orthorhombic Ag₂Cu₃NiSn₂ (Amm2), under biaxial strain of -2% in the (001) plane
functional: PBEsol
V/N: 15 Å³ per atom

MoSeTe, nanosheet, isotropic in-plane strain of +3%
functional: HSE06@PBE
calculated VBM–CBM gap: 1.5 eV

cubic ZrMg (Pm3̄m)
functional: WC
average DOS within approximately ±0.2 eV of the Fermi level: 0.610 states/eV per atom
mean Fermi speed: 3.122 10⁵ m/s
G_Hill: 31.74 GPa
modulus of elasticity (Hill average): 83.74 GPa
elastic stiffness c11: 89.98 GPa
elastic stiffness c12: 70.71 GPa

monoclinic ordered GaP₀.₅As₀.₅ (C2/m)
functional: PBE
calculated direct band gap: 0.703 eV
experimental value: GaP0.5As0.5 (alloy, F-43m): smallest direct gap 2.04 eV (polycrystal, 1e+17 carriers per cm³, 300 K, electroreflectance)

rhombohedral MgZn₄S₄Se (R3m), +1.5% [0001] uniaxial strain
functional: PBEsol
remark: doubtful: the cell isn't fully relaxed
directional harmonic mean hole mass ⟨1/mh*⟩⁻¹: 0.515 m_e
E_strained − E_unstrained: 1.464 meV atom⁻¹
stress along the uniaxial loading direction (positive for tension): 1.702 GPa

tetragonal NbWTaSi₆ (I4mm)
functional: PBE
D_calc: 8.033 g/cc
mean NN distance: 2.655 Å
length of lattice vector a: 3.261 Å
c lattice constant: 24.35 Å
mean bond length between the Ta site and its 10 nearest neighbours: 2.698 Å

orthorhombic CuCoAl (Pmmm)
functional: PET-OMat-S (machine-learned potential)
G_Hill: 57.24 GPa
modulus of elasticity (Hill average): 148.5 GPa
νH: 0.297
polycrystalline longitudinal sound velocity: 5.841 km/s
aggregate shear-wave velocity VS: 3.137 km/s
Debye temperature ΘD from the average sound velocity: 430.4 K

orthorhombic FePtNi₆ (Pmm2)
functional: revPBE
net magnetic moment μ: 0.9 μ_B/atom

2H-WSe2 (P63/mmc), +3.6% biaxial strain in the (0001) plane
functional: PBE+D3(BJ)
remark: doubtful
average ε∞: 13.59
orientationally averaged refractive index in the long-wavelength limit: 3.686
experimental value: unstrained WSe2 (P63/mmc): refractive index 4.5

orthorhombic Zr₂TaCo₂Si₃ (Cmc2₁), under biaxial strain of +0.8% in the (001) plane
functional: PBEsol
average DOS within approximately ±0.4 eV of the Fermi level: 0.648 states/eV per atom
E_strained − E_unstrained: 2.284 meV atom⁻¹
average in-plane stress (tensile positive): 3.043 GPa

hexagonal WO₃ (P6/mmm)
functional: LDA
B0: 193 GPa
experimental value: WO3 (P21/c): bulk modulus 27 GPa

half-Heusler MnPdSb, collinear AFM, moments changing sign from one (001) plane to the next
functional: PBE
V/N: 20 Å³ per atom
experimental value: MnPdSb (F-43m): volume 20.16 Å³/atom (diffraction)

tetragonal TiVO₄ (I4̄m2), (001) plane strained biaxially by +1.5%, remaining dimensions unchanged
functional: MACE-MPA-0 (machine-learned potential)
E_strained − E_unstrained: 6.231 meV atom⁻¹
average in-plane stress (tensile positive): 5.442 GPa

rhombohedral ordered AgCl₀.₅I₀.₅ (R3̄m)
functional: GFN1-xTB (tight binding)
directional harmonic mean hole mass ⟨1/mh*⟩⁻¹: 0.507 m_e
G_Hill: 12.32 GPa
modulus of elasticity (Hill average): 34.42 GPa
elastic stiffness c11: 80.03 GPa
elastic stiffness c12: 50.97 GPa

hexagonal ordered Al₀.₅In₀.₅ (P6̄m2)
functional: PBE
V/N: 23 Å³ per atom

rhombohedral Ba₃Ag₂ (R3̄), -1% [112̄0] uniaxial strain
functional: PBEsol
mean transverse normal strain: 0.267 %

monoclinic MgCdZn₂O₄ (Pm), under biaxial strain of -1.6% in the (001) plane
functional: PBE
V/N: 13 Å³ per atom

monoclinic Pb₃Nb₂O₈ (C2)
functional: r2SCAN
directional harmonic mean hole mass ⟨1/mh*⟩⁻¹: 1.197 m_e

monoclinic HfSSe (P2/m)
functional: PBE+D3(BJ)
length of lattice vector a: 5.957 Å
lattice constant b: 3.657 Å
c lattice constant: 6.320 Å
D_calc: 6.985 g/cc
mean NN distance: 2.580 Å
β angle of the conventional unit cell: 91.20 °

beta-Ge3N4 (P63/m), -1% biaxial strain in the (0001) plane
functional: PBEsol
calculated VBM–CBM gap: 1.9 eV

rhombohedral MoRh (R3̄m), under biaxial strain of +2% in the (0001) plane
functional: PET-OMAD-S (machine-learned potential)
E_strained − E_unstrained: 16.66 meV atom⁻¹
average in-plane stress (tensile positive): 9.100 GPa

trigonal Ge₂SbAuTe₅ (P3m1), under biaxial strain of -2% in the (0001) plane
functional: PBE
strain perpendicular to the (0001) plane: 2.691 %

hexagonal InBNP (P6̄m2)
functional: PBE+D3(BJ)
D_calc: 4.163 g/cc
mean NN distance: 1.970 Å
length of lattice vector a: 3.413 Å
c lattice constant: 6.748 Å
mean bond length between the In site and its 3 nearest neighbours: 1.970 Å

rhombohedral ordered Zr₀.₇₅Hf₀.₂₅Se₂ (R3̄m)
functional: PBE
remark: doubtful: it includes the strain energy of another functional's geometry
heat of formation: -1.0 eV atom⁻¹

W2S3Se, sheet
functional: r2SCAN
remark: doubtful
electron affinity (EA): 3.5 eV

Pt2SnSi (Pmn21), +2% biaxial strain in the (001) plane
functional: r2SCAN
V/N: 18 Å³ per atom

rhombohedral ZnGeN₂ (R3̄m)
functional: PBEsol
length of lattice vector a: 2.957 Å
c lattice constant: 15.07 Å
D_calc: 7.249 g/cc
mean NN distance: 2.078 Å
minimum first-shell distance around N: 2.033 Å
maximum first-shell N–neighbour separation r_max: 2.213 Å

SnGeTe2 (Fd-3m)
functional: PBEsol
V/N: 28 Å³ per atom

trigonal In₈Te₂Se₅S (P3m1)
functional: PET-MAD-S 1.6+D3(BJ) (machine-learned potential)
lowest zone-centre optic mode frequency (negative when imaginary): 11.58 cm^-1

trigonal MnVCS (P3m1), (0001) plane strained biaxially by +2.4%, remaining dimensions unchanged
functional: PBEsol
remark: doubtful
E_strained − E_unstrained: 12.90 meV atom⁻¹

In4GaYN6 (Cm)
functional: r2SCAN
V/N: 15 Å³ per atom

rock-salt BaTe (Fm-3m), +1.2% uniaxial strain along [001]
functional: PBE
calculated VBM–CBM gap: 1.6 eV